Calculated properties

PBEsol run on Sn2PdLa5 (space group #139) finished: polycrystalline transverse sound velocity = 1.651 km s⁻¹, elastic-constant Debye temperature TD = 181.6 K
r2SCAN run on SnCuHf2 (space group #123) finished: ρλ perpendicular to the c-axis = 10.54 10⁻¹⁶ Ω m², ρλ product along [001] = 13.16 10⁻¹⁶ Ω m²
r2SCAN run on SnBeGe2P4 (space group #82) finished: atomic volume = 20.7 Å³/atom
PBEsol run on PbHgSnS3 (space group P3m1) finished: formation enthalpy = -0.36 eV atom⁻¹
r2SCAN run on Ag2Zn3Sr (space group #191) finished: formation enthalpy = -0.21 eV atom⁻¹
GW (G0W0 from r2SCAN) run on AlGaN2 (space group #160), P = 6 GPa finished: calculated Eg = 4.62 eV
r2SCAN run on Hg2Mg5S6Se (space group #44) finished: atomic volume = 24.1 Å³/atom
PBE0 run on CdAu2SiTe4 (space group #121), constrained to the Au2ZnSiTe4 lattice finished: calculated min. direct gap = 1.123 eV
GW (G0W0 from r2SCAN) run on MgCa2Se3 (space group #164) finished: calculated Eg = 4.02 eV
PBEsol run on Mg2SrBaGe2 (space group #99) finished: atomic volume = 26.8 Å³/atom
PET-OMAD-S (machine-learned potential) run on ReB2 (rhenium diboride) (space group #166), under biaxial strain of -1.6% in the (10-10) plane finished: atomic volume = 8.7 Å³/atom; vs expt.: unstrained ReB2 (P63/mmc): volume 9.08 Å³/atom (diffraction)
MACE-MPA-0 (machine-learned potential) run on Cu2Pd (space group #12), uniaxially strained by +2.4% along [100], zero transverse strain (remark: without LO-TO splitting) finished: maximum zone-center phonon frequency (no LO-TO splitting) = 210 cm^-1
r2SCAN run on AuPd2Sn2Sb (space group R-3m) finished: polarization-averaged intraband plasma energy = 5.376 eV, Drude plasma frequency for light polarized in the basal plane = 5.093 eV, c-axis Drude plasma frequency = 5.901 eV, directionally averaged resistivity–mean free path product = 14.37 10⁻¹⁶ Ω m², ρλ perpendicular to the c-axis = 16.22 10⁻¹⁶ Ω m², ρλ product along [001] = 11.70 10⁻¹⁶ Ω m²
HSE12s run on Au2Al (space group Fm-3m) finished: calculated Eg = 0.00 eV; vs expt.: Au2Al (phase not stated): band gap 0 eV (metallic, no gap)
rVV10 run on Nb4Si3GeTe4 (space group #121) finished: electronic density of states near the Fermi level (within about 0.4 eV) = 0.501 states/eV per atom, Hill-averaged shear modulus GH = 29.19 GPa, modulus of elasticity (Hill average) = 74.48 GPa, elastic stiffness coefficient c11 = 185.6 GPa, elastic stiffness coefficient c12 = 22.10 GPa, elastic stiffness coefficient c13 = 24.69 GPa
optB86b-vdW run on TaS (tantalum monosulfide) (space group #109) finished: calculated Eg = 0.00 eV
WC run on TlSbF6 (thallium hexafluoroantimonate) (space group #166), +4.5% [1-100]/[11-20] shear strain finished: calculated Eg = 4.38 eV
rVV10 run on V3WS6Te2 (space group #156) finished: elastic stiffness coefficient c13 = 13.35 GPa, elastic stiffness coefficient c33 = 54.13 GPa, elastic stiffness coefficient c44 = 7.67 GPa, largest local magnetic moment (spin contribution) = 0.829 μB, Poisson's ratio (Hill) = 0.282
r2SCAN run on Sc3Te2Se (space group #164), uniaxially strained by -4.5% along [0001], zero transverse strain (remark: without LO-TO splitting) finished: maximum zone-center phonon frequency (no LO-TO splitting) = 249 cm^-1
r2SCAN run on GaInRbCsO4 (space group #82), P = 9 GPa finished: volume strain εV = -12.36 %
SCAN run on AuRb2Cl (space group #123) finished: calculated Eg = 2.03 eV
HISS run on Mn2FeIn (space group P4/mmm) (remark: doubtful: this method may have relaxed the cell to another structure than the given one) finished: magnetic moment per atom = 2.82 μB per atom
r2SCAN run on CuRhZrSc (space group #216), under biaxial strain of +2.25% in the (001) plane (remark: without LO-TO splitting) finished: maximum zone-center phonon frequency (no LO-TO splitting) = 246 cm^-1
PBEsol run on TiHfAl4O10 (space group #38) (remark: doubtful) finished: electron effective mass = 3.94 m_0